| Crystal | Symmetry | Theory | Remark | Result | experiment |
|---|---|---|---|---|---|
| monoclinic YAg₂Ga₂Al₇S₁₆ | C2 | HSE06 | - | theoretical minimum direct band gap 2.93 eV; theoretical band gap including spin-orbit coupling 2.92 eV; crystallographic density Dx 3.01 g/cm3; E_compound − E_competing phases 76 meV/atom | - |
| rhombohedral magnesium indium selenide | R3̄m | HSE06+D3 | - | theoretical minimum direct band gap 1.39 eV; theoretical band gap including spin-orbit coupling 1.26 eV; crystallographic density Dx 5.19 g/cm3; E_compound − E_competing phases -6 meV/atom | - |
| Bi2O2(TeO3) | Aem2 | HSEsol | - | theoretical minimum direct band gap 3.22 eV; theoretical band gap including spin-orbit coupling 3.12 eV; crystallographic density Dx 8.04 g/cm3; E_compound − E_competing phases -35 meV/atom | band gap = 3.21 eV, density = 7.78 g/cm³ (smirnite, specific gravity) |
| rhombohedral CdInPSe | R3m | HSE06 | - | theoretical minimum direct band gap 1.36 eV | - |
| tetragonal Ba₃Al₂O₆ | I4/mmm | HSE06 | - | theoretical minimum direct band gap 3.06 eV | - |
| orthorhombic AgMgInSe₃ | C222₁ | HSE06 | - | theoretical minimum direct band gap 1.69 eV; theoretical band gap including spin-orbit coupling 1.60 eV; crystallographic density Dx 4.86 g/cm3; E_compound − E_competing phases 6 meV/atom | - |
| stannite copper magnesium tin selenide | - | HSE06 | - | theoretical minimum direct band gap 1.04 eV; crystallographic density Dx 5.01 g/cm3 | density = 5.197 g/cm³ (tetragonal, polycrystal, calculated from X-ray cell) |
| orthorhombic LaNdTe₃ | Pnma | HSE06 | 4f levels left out | theoretical minimum direct band gap 0.61 eV | - |